First-principles data

HSE06@PBE run on AlN [P-6m2] finished: theoretical lowest direct bandgap = 2.766 eV [experimental value: AlN (F-43m): smallest direct gap 5.93 eV (film, spectroscopic ellipsometry)]
PET-OMat-S (machine-learned potential) run on Ti2ZrWSi4 [Pm] finished: bulk modulus B0 = 160 GPa
PBEsol run on ZrSnS2Se2, sheet, -3% biaxial strain in its plane finished: theoretical band gap Eg = 0.0 eV
LDA run on cubic Ba2ZrTiO6 [Fm-3m], uniaxial strain ε = +2% along [001] (remark: doubtful) finished: reciprocal of the direction-averaged inverse hole effective mass = 1.193 m0
vdW-DF-cx run on monoclinic PtNi3Ge4 [Pm] finished: DOS(EF) = 0.364 states/eV per atom
PET-OMAD-S (machine-learned potential) run on orthorhombic In2GaN2As [Imm2] finished: formation energy from the elements = 0.0 eV per atom
PET-OMat-S (machine-learned potential) run on Li6NSb [P-6m2] finished: volume = 15 A^3/atom
HSE06@PBE run on monoclinic SnGe2Si3N8 [Pm], under biaxial strain of +1.2% in the (010) plane finished: theoretical lowest direct bandgap = 3.518 eV
RPBE run on rhombohedral Cu2SnMoTe6 [R3] (remark: doubtful: it includes the strain energy of another functional's geometry) finished: formation energy from the elements = 0.0 eV per atom
r²SCAN run on cubic AsTe [Fm-3m], under biaxial strain of -1% in the (111) plane (remark: doubtful) finished: DOS within ~0.2 eV of EF = 0.492 states/eV per atom, average vF = 15.33 10⁵ m/s
r2SCAN+D3(BJ) run on Al4As3P [P-43m] finished: minimum optical phonon frequency ω_min at the Γ point (imaginary modes negative) = 108.2 cm^-1
SCAN run on monoclinic ordered Hf0.375Zr0.625Si [Pm] finished: theoretical band gap Eg = 0.0 eV
GFN1-xTB (tight binding) run on MoSSe, 2D sheet finished: theoretical lowest direct bandgap = 1.366 eV
rev-vdW-DF2 run on Li2ClI [Amm2], on the lattice of In2ClI finished: electron effective mass m* = 0.42 m0
GW (G0W0@PBE) run on rutile SnO2 [P42/mnm] finished: theoretical lowest direct bandgap = 2.343 eV [experimental value: band gap 3.5 eV (rutile)]
PBEsol run on hexagonal Rh [P6_3/mmc] finished: minimum optical phonon frequency ω_min at the Γ point (imaginary modes negative) = 95.14 cm^-1
r2SCAN+rVV10 run on hexagonal TiSnS4 [P-6m2] finished: volume = 21 A^3/atom
PBEsol run on Nb2O5 [I4/mmm] finished: theoretical lowest direct bandgap = 1.004 eV [experimental value: Nb2O5 (orthorhombic, Pbam): band gap 3.5 eV]
PBE run on La2Ru6InSi3 [Pmm2], +3% uniaxial strain along [001] finished: DOS within ~0.4 eV of EF = 0.802 states/eV per atom
LDA run on monoclinic ordered Sc0.5In0.5N [C2/m] finished: distance from nitrogen to the closest atom in its first coordination shell = 2.193 angstrom, d_max from N to its first coordination shell = 2.312 angstrom
optB86b-vdW run on orthorhombic HfGeSi2O8 [Pmmm] finished: theoretical lowest direct bandgap = 1.787 eV
r2SCAN+D3(BJ) run on orthorhombic K2Au3 [Immm], +3.6% (001) biaxial strain, out-of-plane dimension fixed finished: DOS within ~0.2 eV of EF = 0.202 states/eV per atom
PBE+D3(BJ) run on rhombohedral ScBiSe2Te [R3m] finished: minimum optical phonon frequency ω_min at the Γ point (imaginary modes negative) = 44.62 cm^-1
PBEsol run on C15 TiCo2 [Fd-3m] finished: DOS within ~0.2 eV of EF = 1.377 states/eV per atom
mBJ run on tetragonal Sn2ZrHfO6 [P4/mmm] (remark: doubtful) finished: reciprocal of the direction-averaged inverse hole effective mass = 0.508 m0
PBEsol run on rhombohedral ordered Ge0.2Si0.8 [R3m], uniaxial strain ε = +1% along [0001] finished: unit cell dimension a = 3.866 angstrom, cell length c = 47.88 angstrom, ρ_calc = 2.973 g/cm3, mean nearest-neighbour distance = 2.369 angstrom, distance from silicon to the closest atom in its first coordination shell = 2.362 angstrom, d_max from Si to its first coordination shell = 2.415 angstrom
PBEsol run on rhombohedral NbMn [R-3m] finished: DOS within ~0.2 eV of EF = 0.956 states/eV per atom, average vF = 4.647 10⁵ m/s
PBE+U run on orthorhombic Pb2ZrTiO6 [Amm2] finished: electron effective mass m* = 0.31 m0
PBE+D4 run on orthorhombic CuInO2 [Pna2_1], under 8 GPa finished: volume = 12 A^3/atom [experimental value: CuInO2 (R-3m) at ambient pressure: volume 13.60 Å³/atom (diffraction)]
PBE run on GaSb, sheet finished: minimum optical phonon frequency ω_min at the Γ point (imaginary modes negative) = -100.7 cm^-1
PBEsol run on FeB-type YNi [Pnma] finished: DOS within ~0.2 eV of EF = 0.750 states/eV per atom
PET-OMAD-S (machine-learned potential) run on orthorhombic Ti2Nb2CN3 [Pmmm], +2% (100) biaxial strain, out-of-plane dimension fixed finished: strain energy = 16.34 meV/atom, direction-averaged in-plane stress σip (positive for tension) = 12.30 GPa